DFT (PBEsol) run on Sn2PbCdTe4 in No. 10, lattice parameters set to MgPbSn2Te4 values (remark: without LO-TO splitting) finished: highest optical phonon frequency at Γ = 119 cm⁻¹
hybrid DFT (HSE06) run on AlBAsSb in No. 25, +3% axial strain in the [001] direction finished: computed electronic band gap = 0.00 eV
DFT (r2SCAN) run on NiCo2Ge2 in No. 160, -1.6% axial strain in the [11-20] direction finished: wavenumber of the lowest-lying optical phonon at the Brillouin zone centre (negative if imaginary) = 124.0 cm⁻¹
hybrid DFT (HSE06) run on ordered Sn0.125Si0.875 in No. 8, +1.6% isotropic strain within the (001) plane finished: computed minimum direct band gap = 1.061 eV, elastic strain energy = 6.170 meV per atom, mean biaxial stress (tension positive) = 2.798 GPa
DFT (PBEsol) run on MgCdS2 in I-42d finished: elastic constant C33 = 73.52 GPa, elastic constant C44 = 26.37 GPa, Poisson's ratio from the Hill-averaged bulk and shear moduli = 0.365, v_L (polycrystal) = 4.851 km s⁻¹, polycrystalline shear wave velocity = 2.238 km s⁻¹, Debye temperature from elastic constants = 261.6 K
r2SCAN+SOC run on ScAgSiSe4 in No. 82 finished: formation enthalpy = -0.86 eV per atom
CAM-B3LYP run on MgO in Fm-3m, +2% uniaxial strain along [001], other dimensions held finished: computed electronic band gap = 9.70 eV; vs observed: unstrained MgO (Fm-3m): band gap = 7.8 eV
r2SCAN+D3(BJ)+SOC run on Ga2In2S3Se in No. 160 finished: formation enthalpy = -0.74 eV per atom